{"formula": "TaIrGe", "sg": "F-43m", "case": "-2% biaxial strain in the (110) plane", "xc": "GGA-PBEsol", "volume per atom [Å3/atom]": 17}
{"formula": "MgBeGe2P4", "sg": "I-4", "case": "-2% isotropic strain within the (110) plane", "xc": "PET-OMAD-S (machine-learned potential)", "volume per atom [Å3/atom]": 19}
{"formula": "alumina", "sg": "R3m", "case": "+1.2% isotropic strain within the (10-10) plane", "xc": "HSE06 hybrid DFT", "volume per atom [Å3/atom]": 9, "expt.": "unstrained Al2O3 (R-3c): volume = 8.48 Å³/atom (diffraction)"}
{"formula": "Ca3GeO", "sg": "Imma", "xc": "GGA-PBEsol", "volume per atom [Å3/atom]": 20, "expt.": "Ca3GeO (Pm-3m): volume = 21.14 Å³/atom (diffraction)"}